Computed values

Calculations on CaLa<sub>2</sub>GeO<sub>6</sub> [R-3] with r2SCAN meta-GGA yield a calculated band gap E<sub>g</sub> of 4.86 eV.
With PBEsol+DMFT, we obtain for Y2CoPt [P4/mmm] (on the lattice of Y2CoNi) a calculated band gap E<sub>g</sub> of 0.00 eV.
Calculations on ScMnFe<sub>2</sub>C [P4/mmm] with HSE03 yield a calculated band gap E<sub>g</sub> of 0.00 eV.
With HSE06 hybrid DFT, we obtain for Rb2K2Ag2AsP [P1] a calculated band gap E<sub>g</sub> of 1.88 eV.
Calculations on antimony(V) fluoride (SbF<sub>5</sub>) [I4/m] with DFT-LDA yield a calculated band gap E<sub>g</sub> of 3.74 eV.
With HSE06 hybrid DFT, we obtain for Au<sub>8</sub>SiGe<sub>3</sub>S<sub>12</sub> [P1] a calculated band gap E<sub>g</sub> of 2.24 eV.
Calculations on CsMnSb [P4/nmm] (on the lattice of RbMnSb) with DD-r2SCANH yield a calculated band gap E<sub>g</sub> of 1.25 eV.
Calculations on NaLiHfF<sub>6</sub> [P312] with HSE06 hybrid DFT yield a calculated band gap E<sub>g</sub> of 10.08 eV.
With DFT (PBEsol), we obtain for Co<sub>6</sub>PtNi<sub>5</sub> [Immm] a calculated band gap E<sub>g</sub> of 0.00 eV.
With GW (G0W0@PBEsol), we obtain for Sr<sub>2</sub>ZrSnO<sub>6</sub> [Pmm2] a calculated band gap E<sub>g</sub> of 5.44 eV.
Calculations on Nb<sub>2</sub>MoReSe<sub>8</sub> [P3m1] with HSE06 hybrid DFT yield a calculated band gap E<sub>g</sub> of 0.00 eV.
With DFT-LDA, we obtain for HgSnS [Cmcm] (under 1 GPa) a calculated band gap E<sub>g</sub> of 0.00 eV.
Calculations on V<sub>3</sub>Ta<sub>2</sub>Al [P4/mmm] with HSE06 hybrid DFT yield a calculated band gap E<sub>g</sub> of 0.00 eV.
Calculations on Ag<sub>2</sub>MoBr<sub>6</sub> [R-3] (uniaxial strain ∥ [11-20]: +1%) with r2SCAN+rVV10 yield a calculated band gap E<sub>g</sub> of 0.00 eV.
Calculations on Hf<sub>4</sub>Se<sub>7</sub>Te [P3m1] ((0001) plane strained biaxially by -1.5%) with HSE06+D3(BJ) yield a calculated band gap E<sub>g</sub> of 0.00 eV.
With r2SCAN+D3(BJ), we obtain for Hf<sub>2</sub>STe<sub>3</sub> [C2/m] ((100) plane strained biaxially by +1%) a calculated band gap E<sub>g</sub> of 0.00 eV.
Calculations on CsKGe2P2 [P3m1] with DFT-LDA yield a calculated band gap E<sub>g</sub> of 0.27 eV.
Calculations on Ta [Im-3m] (+0.5% biaxial strain in the (111) plane) with GAM yield a calculated band gap E<sub>g</sub> of 0.00 eV. Experiment gives unstrained Ta (Im-3m) a band gap of 0 eV (a metal, no gap).
With HSE06 hybrid DFT, we obtain for HgAl<sub>4</sub>As<sub>4</sub>Se [R3m] (in the unit cell of HgGa<sub>4</sub>As<sub>4</sub>Se) a calculated band gap E<sub>g</sub> of 1.92 eV.
With HSE06+D3(BJ), we obtain for Hf<sub>3</sub>PtSe<sub>8</sub> [P1] (P1 site ordering) (remark: doubtful: a label or description may not fit the structure that was computed) a calculated band gap E<sub>g</sub> of 0.83 eV.
With BEEF-vdW, we obtain for ScNiLiAl [F-43m] a calculated band gap E<sub>g</sub> of 0.00 eV.
Calculations on Ag2InF5 [Cmcm] (+1% biaxial strain in the (010) plane) with HSE06 hybrid DFT yield a calculated band gap E<sub>g</sub> of 2.97 eV.
With HSE06 hybrid DFT, we obtain for Ba<sub>4</sub>PBiS [I4mm] a calculated band gap E<sub>g</sub> of 1.05 eV.
Calculations on Sr<sub>2</sub>Sb<sub>2</sub>O<sub>2</sub>Se<sub>3</sub> [C2/m] with mBJ yield a calculated band gap E<sub>g</sub> of 1.19 eV. In experiments on Sr2Sb2O2Se3 (P21/c), the optical gap is 1.72 eV (at an unstated temperature, by diffuse reflectance, on a powder).
Calculations on C<sub>18</sub>H<sub>12</sub>ClN<sub>3</sub>O<sub>3</sub> [P-1] (under 2 GPa) with GW (G0W0@r2SCAN) yield a calculated band gap E<sub>g</sub> of 3.75 eV.
Calculations on rock-salt cadmium(II) sulfide [Fm-3m] ((110) plane strained biaxially by -3%) with HSE06 hybrid DFT yield a calculated band gap E<sub>g</sub> of 0.97 eV. Measurements on unstrained CdS (P63mc) find a band gap of 2.58 eV (at 1.3 K).
With vdW-DF, we obtain for HfCoNiSi<sub>3</sub> [R3m] a calculated band gap E<sub>g</sub> of 0.00 eV.
Calculations on VCrPt<sub>6</sub> [P-6m2] with HSE06 hybrid DFT yield a calculated band gap E<sub>g</sub> of 0.00 eV.
Calculations on Al₂Cu₂PtRu [Fmm2] (on the lattice of RuCoCu2Al2) with DFT (PBEsol) yield a calculated band gap E<sub>g</sub> of 0.00 eV.
Calculations on sulfur(IV) oxide (SO<sub>2</sub>) [Aea2] with HSE06+D3 yield a calculated band gap E<sub>g</sub> of 4.54 eV.
Calculations on W<sub>3</sub>Au [Pm-3n] (uniaxial strain ∥ [111]: +0.8%) with HISS yield a calculated band gap E<sub>g</sub> of 0.00 eV.
Calculations on Rh2PbAs [Pmc21] with HSE06 hybrid DFT yield a calculated band gap E<sub>g</sub> of 0.00 eV.